[GW (G0W0 from PBE)] theta-Al2O3 (C2/m), +1.6% biaxial strain in the (001) plane: calculated smallest direct gap = 7.208 eV [measured: unstrained Al2O3 (sapphire, R-3c): band gap = 9.0 eV (300 K)]
[rev-vdW-DF2] GeCdSeTe (P-6m2), with the lattice vectors of GeZnSeTe: average nearest-neighbour interatomic distance = 2.719 Å, average nearest-neighbor distance at the 3-coordinate Cd site = 2.768 Å
[r²SCAN] MoTi5N6 (C2/m), ε = -3.6% along [001], all other strain components zero: average nearest-neighbour interatomic distance = 2.068 Å, minimum first-shell distance around Mo = 2.128 Å, largest Mo–ligand distance in the first coordination shell = 2.149 Å
[GGA-PBE] Al2Ga2InAs5 (Cm), +1% biaxial strain parallel to (001): direction-averaged hole mass m_h (harmonic mean) = 0.093 mₑ, strain energy = 1.646 meV/atom, mean biaxial stress (tension positive) = 1.096 GPa
[GGA-PBEsol] SnZnCu2S3Se (P1), ε = +3.6% along [010], all other strain components zero (remark: doubtful: the gap is so narrow that the bands may be crossed or inverted): calculated band gap = 0.0 eV
[PET-MAD-S 1.6 (machine-learned potential)] Ta2LiAgS6 (Cmmm): mean atomic volume = 20 Å3/atom
[GFN1-xTB (tight binding)] HfSi2N4 (Imma): direction-averaged hole mass m_h (harmonic mean) = 0.890 mₑ
[GGA-PBE] Zn2HfSr (P4/mmm), [001] axis strained uniaxially by +1%: mean atomic volume = 23 Å3/atom
[GGA-PBEsol] Cs2LiLaCl6 (cesium lithium lanthanum chloride) (P4/mmm): calculated smallest direct gap = 3.429 eV
[LDA] HfTiSi (P63/mmc), +2.4% biaxial strain parallel to (0001) (remark: doubtful): DOS near E_F (about ±0.2 eV) = 0.408 states/eV per atom
[GGA-PBE] Al2SeS (P-6m2), -2.25% biaxial strain in the (0001) plane, other dimensions held: calculated smallest direct gap = 2.341 eV
[vdW-DF2] Hg4PbSe5 (Imm2): direction-averaged hole mass m_h (harmonic mean) = 1.715 mₑ
[r²SCAN] CaH2O2, nanosheet: direction-averaged hole mass m_h (harmonic mean) = 1.351 mₑ
[LDA] ZnHgSeTe (P3m1), +3% biaxial strain parallel to (11-20): calculated band gap = 0.0 eV
[GGA-PBEsol] wurtzite gallium monophosphide: calculated band gap = 1.3 eV [measured: GaP (P63mc): band gap = 2.19 eV (nanostructure, film, 10 K, photoluminescence excitation)]
[GGA-PBE] CaO (calcia), ε_biax = +3% in the (001) plane, all other strains zero: average nearest-neighbour interatomic distance = 2.420 Å, minimum first-shell distance around Ca = 2.420 Å, largest Ca–ligand distance in the first coordination shell = 2.492 Å
[CHGNet 0.3.0 (machine-learned potential)] HfVO4 (P-4m2), at 3 GPa: mean atomic volume = 11 Å3/atom
[GGA-PBEsol] Sn2SSe (Pmm2): mean atomic volume = 25 Å3/atom
[GGA-PBE] Al3PAs2 (Imm2) (remark: without LO-TO splitting): highest optical phonon frequency at Γ = 409 cm^-1
[RPBE] CdZn3O4 (Cm), +1% uniaxial strain along [100]: calculated smallest direct gap = 0.405 eV [measured: CdZn3O4 (alloy, P63mc): band gap = 2.46 eV (film, near-band-edge luminescence)]
[GGA-PBEsol] ZnS (zinc(II) sulfide) (F-43m), with the lattice vectors of ZnSe: average nearest-neighbour interatomic distance = 2.441 Å, average nearest-neighbor distance at the 4-coordinate S site = 2.441 Å
[GGA-PBEsol] TiCrN2 (R-3m): total magnetic moment per atom = 0.5 μB per atom
[GGA-PBE] rock-salt TiN (Fm-3m) (remark: without LO-TO splitting): highest optical phonon frequency at Γ = 507 cm^-1
[GGA-PBE] Zr3Hf3O2 (C2), ε_biax = +2% in the (001) plane, all other strains zero: DOS near E_F (about ±0.2 eV) = 0.693 states/eV per atom, strain energy = 14.05 meV/atom, mean biaxial stress (tension positive) = 6.010 GPa
[PET-MAD-S 1.6 (machine-learned potential)] InCuNF (R3m) (remark: doubtful: it includes the strain energy of another functional's geometry): enthalpy of formation = -0.4 eV per atom
[HSE06@PBE] ZrHfSr2O6 (P4/mbm), +2.4% biaxial strain parallel to (001): calculated band gap = 5.5 eV
[r²SCAN] CaN2 (I4/mmm): DOS near E_F (about ±0.2 eV) = 0.446 states/eV per atom, ⟨v_F⟩ = 5.444 10⁵ m/s
[GFN1-xTB (tight binding)] Si2GeSn (Pm), +4.5% biaxial strain parallel to (010): strain energy = 29.86 meV/atom, mean biaxial stress (tension positive) = 3.386 GPa
[LDA] NiAl (nickel monoaluminide) (R-3m), +1.6% biaxial strain parallel to (0001): DOS near E_F (about ±0.2 eV) = 0.367 states/eV per atom, ⟨v_F⟩ = 6.855 10⁵ m/s, strain energy = 5.535 meV/atom, mean biaxial stress (tension positive) = 4.634 GPa
[PBE+D3(BJ)] TaW3S4Se4 (P3m1), -0.8% biaxial strain parallel to (0001): perpendicular strain ε_⊥ along the (0001) normal = 0.248 %
[GGA-PBE] 8H-carborundum, [11-20] axis strained uniaxially by +0.75%: direction-averaged hole mass m_h (harmonic mean) = 0.643 mₑ, strain energy = 0.827 meV/atom, σ_uniaxial (tensile > 0) = 3.352 GPa [measured: unstrained SiC (alpha, wurtzite, P63mc): hole mass = 1 m_e (300 K)]
[PET-MAD-S 1.6 (machine-learned potential)] YGaIn2N4 (P3m1): C44 = 38.42 GPa